{"formula": "GaB3As4", "sg": "Imm2, no. 44", "case": "at p = 3 GPa", "xc": "r²SCAN+rVV10", "volume [Å3/atom]": 18.4}
{"formula": "magnesium nickel carbide (MgNi3C2)", "sg": "P6422, no. 181", "xc": "PBE", "volume [Å3/atom]": 9.7}
{"formula": "NbMo2S3Se3", "sg": "P3m1", "case": "+1.5% biaxial strain in the (0001) plane", "xc": "r²SCAN+D3(BJ)", "DOS within ~0.2 eV of EF [states/eV per atom]": 0.288, "energy difference ΔE with respect to the unstrained lattice [meV atom⁻¹]": 6.292, "mean biaxial stress (tension positive) [GPa]": 3.587}
{"formula": "Ga2AlB2N5", "sg": "Imm2, no. 44", "case": "(001)-plane biaxial strain: -3.6%, cell clamped out of plane", "xc": "rVV10", "energy difference ΔE with respect to the unstrained lattice [meV atom⁻¹]": 41.06, "mean biaxial stress (tension positive) [GPa]": -21.69}
{"formula": "SnAsSe3", "case": "2D form, +2.4% in-plane uniaxial strain perpendicular to the shortest lattice vector", "xc": "LDA", "IP [eV]": 5.30}
{"formula": "rutile titanium(IV) oxide", "sg": "P42/mnm, no. 136", "case": "-3% (001) biaxial strain", "xc": "GFN1-xTB (tight binding)", "harmonic mean of the directional hole effective masses [mₑ]": 0.788, "energy difference ΔE with respect to the unstrained lattice [meV atom⁻¹]": 14.15, "mean biaxial stress (tension positive) [GPa]": -8.691, "experimental value": "unstrained TiO2 (anatase, I41/amd): hole mass = 0.8 m_e (298 K)"}
{"formula": "magnesium zinc oxide (MgZnO2)", "sg": "R-3m, no. 166", "xc": "PET-OMat-S (machine-learned potential)", "volume [Å3/atom]": 9.9}
{"formula": "CrNbVN3", "sg": "P-62c", "xc": "LAK", "remark": "doubtful", "DOS within ~0.4 eV of EF [states/eV per atom]": 0.248, "spin polarisation of the electronic states near the Fermi level [%]": 35.44, "largest single-site spin moment (m_max) [μB]": 1.979}
{"formula": "intermetallic Ce3Ga", "sg": "Pm-3m, no. 221", "case": "at p = 0.5 GPa", "xc": "LDA", "remark": "without LO-TO splitting", "ω_max(Γ) [1/cm]": 147}
{"formula": "GaAl2N3", "sg": "P3m1", "case": "+3% biaxial strain in the (0001) plane, other dimensions held", "xc": "PBE0@PBE", "theoretical band gap [eV]": 4.36, "experimental value": "GaAl2N3 (alloy, P63mc): band gap = 4.87 eV (film, optical transmittance and reflectance)"}
{"formula": "barium zirconium titanium oxide (Ba2ZrTiO6)", "sg": "Fm-3m, no. 225", "xc": "PET-OMAD-S (machine-learned potential)", "volume [Å3/atom]": 13.5}
{"formula": "CrTiCN", "sg": "Cm, no. 8", "xc": "PBEsol", "volume [Å3/atom]": 9.0}
{"formula": "hcp copper", "case": "+2% (0001) biaxial strain", "xc": "PET-OMAD-S (machine-learned potential)", "lowest zone-center optical phonon frequency (negative if imaginary) [1/cm]": 105.5}
{"formula": "zirconium orthogermanate", "sg": "Pmn21, no. 31", "xc": "MS2", "remark": "doubtful: it includes the strain energy of another functional's geometry", "ΔHf [eV atom⁻¹]": -2.65}
{"formula": "Cd2SeTe", "sg": "P3m1", "xc": "PBE0", "theoretical band gap [eV]": 1.78}
{"formula": "strontium hafnium lead oxide (Sr2HfPbO6)", "sg": "Fm-3m, no. 225", "case": "at p = 3 GPa", "xc": "LDA", "volume [Å3/atom]": 13.8}
{"formula": "elemental ruthenium", "case": "(10-10)-plane biaxial strain: +3%, cell clamped out of plane", "xc": "EAM (force field)", "remark": "without LO-TO splitting", "ω_max(Γ) [1/cm]": 348}
{"formula": "BaAlBO3F2", "sg": "P-62c, no. 190", "case": "[0001] axis strained uniaxially by +1.5%", "xc": "HSE06@PBE", "theoretical band gap [eV]": 8.19, "experimental value": "unstrained BaAlBO3F2 (P-62c): optical gap = 7.52 eV (UV absorption edge)"}
{"formula": "rock salt indium(II) telluride", "xc": "PBE", "volume [Å3/atom]": 31.1, "experimental value": "volume = 29.22 Å³/atom (diffraction)"}
{"formula": "niobium vanadium tungsten selenide (NbVWSe8)", "sg": "Cm, no. 8", "xc": "PET-MAD-S 1.6 (machine-learned potential)", "remark": "doubtful: it relaxed to a cell whose proportions differ from the given one's by over 8%", "volume [Å3/atom]": 33.0}
{"formula": "La2FeAlO6", "sg": "Fm-3m", "xc": "SevenNet-l3i5 (machine-learned potential)", "volume [Å3/atom]": 11.6}
{"formula": "gallium aluminum nitride (GaAlN2)", "sg": "P3m1, no. 156", "case": "-1% (0001) biaxial strain", "xc": "PBE", "strain component in the direction normal to (0001) [%]": 0.476}
{"formula": "dilithium tungstate", "sg": "Fd-3m, no. 227", "xc": "PBEsol", "remark": "doubtful: it includes the strain energy of another functional's geometry", "ΔHf [eV atom⁻¹]": -2.27, "experimental value": "Li2WO4 (trigonal, R-3): formation enthalpy = -1604 kJ/mol"}
{"formula": "tin(IV) oxide", "sg": "Fd-3m, no. 227", "xc": "PBE+D3(BJ)", "theoretical band gap [eV]": 1.13, "experimental value": "SnO2 (P42/mnm): band gap = 3.6 eV (n-type)"}